Computed values

crystal & symmetry & case & theory & remark & result & measured \\
\hline
WMoO$_{6}$ & Pm & +3.6% equibiaxial strain in (001) & LDA & - & computed E$_{gap}$ 1.75 eV & - \\
LiH & Fm-3m & -1.5% axial strain in the [110] direction & PBE+D3(BJ) & - & energy relative to the unstrained structure 0.583 meV atom⁻¹; σ (uniaxial, tension positive) -1.730 GPa & - \\
Au$_{3}$NiSn$_{4}$ & P-3m1 & - & rSCAN & doubtful: it includes the strain energy of another functional's geometry & ΔE$_{f}$ -0.16 eV per atom & - \\
rhombohedral ordered In0.5Ga0.5AlO3 & R3, no. 146 & - & MACE-MPA-0+D3(BJ) (machine-learned potential) & - & cell volume per atom 9.9 A^3/atom & - \\
H$_{3}$TeCCl$_{3}$ & P2$_{1}$/c & -2% axial strain in the [010] direction & HSE06@PBE & - & computed E$_{g}$^dir 4.137 eV & - \\
LiBaGaP$_{2}$ & I-4m2 & +1% axial strain in the [001] direction & GGA-PBEsol & - & cell volume per atom 20.7 A^3/atom & - \\
BiCuSeO & P4/nmm & at 4 GPa & LDA & - & frequency of the lowest Γ-point optical mode (negative values denote imaginary frequencies) 65.92 1/cm & - \\
CdZn$_{3}$S$_{3}$Te & P3m1 & - & Stillinger-Weber (force field) & - & VRH shear modulus G 38.30 GPa; Young's modulus (Voigt–Reuss–Hill average) 101.0 GPa; c$_{11}$ 165.5 GPa; c$_{12}$ 76.26 GPa; c$_{13}$ 57.59 GPa; c$_{33}$ 131.8 GPa & - \\
ZrTi$_{2}$N$_{3}$ & P-3m1 & -0.75% axial strain in the [0001] direction & GGA-PBE & - & DOS near E$_{F}$ (about ±0.2 eV) 0.371 states/eV per atom; energy relative to the unstrained structure 0.634 meV atom⁻¹; σ (uniaxial, tension positive) -2.636 GPa & - \\
rock-salt ScSb & Fm-3m & - & GGA-PBE & - & DOS near E$_{F}$ (about ±0.2 eV) 0.183 states/eV per atom; avg. Fermi velocity v$_{F}$ 6.590 10⁵ m/s; VRH shear modulus G 35.79 GPa; Young's modulus (Voigt–Reuss–Hill average) 90.95 GPa; c$_{11}$ 151.3 GPa; c$_{12}$ 23.49 GPa & - \\
MnB$_{2}$ & P6/mmm & - & GGA-PBEsol & not the ground state & cell volume per atom 7.3 A^3/atom & volume = 7.92 Å³/atom (diffraction) \\
Sn$_{2}$GeSiN$_{4}$ & Pmc2$_{1}$ & - & PET-OMAD-S (machine-learned potential) & - & ΔE$_{f}$ -0.31 eV per atom & - \\